r²SCAN+rVV10 predicts that a (001) slab of CsRh₂B₂ (I4/mmm) (another cut of the same face) has a specific surface energy of 0.80 J/m^2.
r²SCAN+rVV10 gives TlBO₃ (R3̄c) an average volume per atom of 11.4 Å3/atom.
PBE gives Mn2B (I4/mcm) an average volume per atom of 8.8 Å3/atom. As measured, it has a volume of 9.29 Å³/atom (diffraction).
HSE06+D3 predicts that Pb₂SnClF₅ (P4mm) has an average volume per atom of 17.2 Å3/atom.
r2SCAN predicts that AcRh₂B₂ (Fddd) has an average volume per atom of 15.8 Å3/atom.
r²SCAN+rVV10 predicts that SrBNCl₂ (R3m) (non-spin-polarized) has a computed smallest direct gap of 5.01 eV.
PET-MAD, on a structure that it relaxed and DFT didn't gives a (001) slab of MgHfPd (P4/nmm) a MLIP adsorption energy E_ads of H at the MLIP-relaxed geometry of -0.12 eV, a MLIP adsorption energy of CO (MLIP-relaxed structure) of -0.95 eV and an adsorption energy difference E_ads(H) − E_ads(CO) from MLIP relaxations of 0.84 eV.
r2SCAN gives Ti₄Sn₂C₃ (P3̄m1) a magnetic moment of 0.00 Bohr magnetons per atom.
r2SCAN gives Re₄₇Pb (P6̄2m) a ΔEf of 0.06 eV/atom.
r²SCAN+rVV10 predicts that Mo₅B₂Sb (I4/mcm) has an average volume per atom of 13.8 Å3/atom.
r2SCAN predicts that Li₂Ta₃WO₁₂ (Cmm2) has a ΔEf of -2.67 eV/atom.
r2SCAN predicts that BaNiN (Pnma) has a largest atom-resolved magnetic moment of 0.50 Bohr magnetons, a μ_0M_s of 0.00 T, an abs((N_↑ − N_↓)/(N_↑ + N_↓)) at EF of 0.0 % and an E(lowest non-FM order) − E(FM) of -18 meV per magnetic atom.